DFT results

* TaNb$_5$Mo$_6$ (#71): DFT (PBEsol) mean atomic volume 16.3 Å3/atom
* Mg2ZnS2Se (Cmc21): r2SCAN+D3(BJ)-ATM+SOC (remark: doubtful: it includes the strain energy of another functional's geometry) ΔE$_f$ -1.40 eV/atom
* YSc$_2$Pd$_3$(110) (#123), 9.4-Å-thick slab: r2SCAN+SOC (remark: doubtful: it includes the strain energy of another functional's geometry) surface energy per unit area 1.16 J/m²
* Nb$_2$WMo$_8$(001) (#12), 13.6-Å-thick slab: r2SCAN+rVV10 DOS near E$_F$ (about ±0.2 eV) 0.759 states/eV per atom
* post-perovskite MgGeO$_3$(110), 8.1-Å-thick slab: HISS+SOC electron affinity (EA) 3.12 eV
* InGaZnO$_4$ (#160), chromium at the indium position, substituted fraction x = 1/4: HSE06 hybrid DFT computed largest spacing between adjacent energy levels near the Fermi level 3.108 eV, computed electronic gap between occupied and empty levels 3.108 eV, net μ$_{spin}$ per cell 3 Bohr magnetons, maximum site-projected spin moment 2.693 Bohr magnetons [experiment: undoped InGaZnO4 (phase not stated): band gap = 3.4 eV]
* KSnBr3 (Cmcm), (100) surface, 6.4 Å film: DFT-LDA ionization energy 4.51 eV
* SiSb2Te4 (R-3m), sheet, 2 layers: r2SCAN+rVV10 cleavage energy E$_{cl}$ 0.32 J/m²
* CaZnIn (#62), cadmium at the indium position, substituted fraction x = 1/8: HSE06 hybrid DFT (remark: doubtful: it includes the strain energy of another functional's geometry) ΔE$_{sub}$ 0.34 eV
* BaAu5 (P6/mmm): r2SCAN+rVV10 DOS near E$_F$ (about ±0.2 eV) 0.357 states/eV per atom
* In$_6$NPAs$_4$ (#6), neutral indium monovacancy (site 5 of 6), cell size N$_{atoms}$ = 24: DFT (PBEsol) computed electronic gap between occupied and empty levels 0.000 eV
* Hf$_{10}$VSnSb$_4$ (#5), tantalum at the hafnium position (6-fold site), substituted fraction x = 1/20: r2SCAN+SOC DOS near E$_F$ (about ±0.4 eV) 0.715 states/eV per atom
* TiNb$_3$S$_6$ (#182): r2SCAN meta-GGA lattice parameter a 5.788 angstrom, cell parameter along the c axis 12.50 angstrom [experiment: a = 5.743, c = 12.416 Å (single crystal, single-crystal X-ray diffraction)]
* Sc$_4$In$_2$AlN$_7$ (#12), lead at the scandium position (site 2 of 2), substituted fraction x = 1/8: SevenNet-l3i5+D3(BJ) (machine-learned potential) ΔE$_{sub}$ 6.94 eV
* Mg$_3$RhPt$_2$ (#164), neutral rhodium monovacancy, cell size N$_{atoms}$ = 48: r2SCAN meta-GGA DOS near E$_F$ (about ±0.4 eV) 0.240 states/eV per atom
* MoZn$_6$ (#225), copper at the zinc position, substituted fraction x = 1/24: vdW-DF3-opt1 (remark: doubtful: it includes the strain energy of another functional's geometry) ΔE$_{sub}$ 0.87 eV
* AcMoGeO6 (P312), neutral H interstitial, 27-atom cell, from the pure elements: r2SCAN meta-GGA (remark: doubtful: it includes the strain energy of another functional's geometry) formation energy E$_f$ 0.23 eV
* Y$_6$As$_3$TeS$_2$ (#12): r2SCAN meta-GGA lattice parameter a 17.83 angstrom, lattice parameter b 4.091 angstrom, cell parameter along the c axis 8.220 angstrom
* TaMnRuGa(110) (#216), 4.3-Å-thick slab: PBEsol+SOC magnetization M 0.58 μB/atom
* Cu$_2$I$_3$(010) (#9), 12.3-Å-thick slab: HSE06 hybrid DFT (remark: doubtful: it includes the strain energy of another functional's geometry) surface energy per unit area 0.09 J/m²
* IrSnTe4 (C2/m), (010) surface, 8.2 Å film: optB88-vdW E$_{vac}$ − E$_F$ 4.75 eV
* Cs$_2$LiMnH$_6$ (#164), oxygen at the hydrogen position, O doping level: 5.56%: PBEsol+SOC net μ$_{spin}$ per cell 6.999 Bohr magnetons, maximum site-projected spin moment 2.530 Bohr magnetons, maximum absolute m$_{orb}$ over all atomic sites 0.014 Bohr magnetons
* PrMnGe (P4/nmm): HSE12 magnetization M 2.29 μB/atom
* Y$_3$MnAl$_3$Ge$_2$ (#189), neutral aluminum monovacancy, 27-atom supercell, referenced to the pure elements: r2SCAN meta-GGA (remark: not the ground state) formation energy E$_f$ 1.71 eV
* Cs$_2$PoAt$_6$ (#225): HSE06 hybrid DFT lattice parameter a 12.32 angstrom, ρ$_{calc}$ 6.156 g/cm3, mean nearest-neighbour distance 3.374 angstrom, minimum interatomic distance 3.093 angstrom
* Sb$_3$Te$_2$ (#166): PET-OMat-S (machine-learned potential) (remark: doubtful: it relaxed to a cell whose proportions differ from the given one's by over 8%) ΔE$_f$ -0.06 eV/atom
* Mg$_4$Ag$_3$Sn(11$\bar{2}$0) (#166), 9.5-Å-thick slab: r2SCAN meta-GGA surface energy per unit area 0.72 J/m²
* Ca$_2$ScCu$_9$ (#12): HSE06 hybrid DFT computed bandgap energy 0.00 eV
* RbAgS$_3$(001) (#15), 14.0-Å-thick slab: rMS-RPBEl (remark: doubtful: it includes the strain energy of another functional's geometry) surface energy per unit area 0.01 J/m²
* Zr$_3$Ir$_2$Cu (#65): r2SCAN meta-GGA DOS near E$_F$ (about ±0.4 eV) 0.631 states/eV per atom
* Pd8Cu3 (C2/m), (001) surface, 9.4 Å film: r2SCAN meta-GGA mean nearest-neighbour distance 2.642 angstrom, slab thickness between the outermost nuclei 8.415 angstrom, minimum interatomic distance 2.630 angstrom
* ScNiP(010) (#62), 7.4-Å-thick slab: PBEsol+DMFT computed bandgap energy 0.00 eV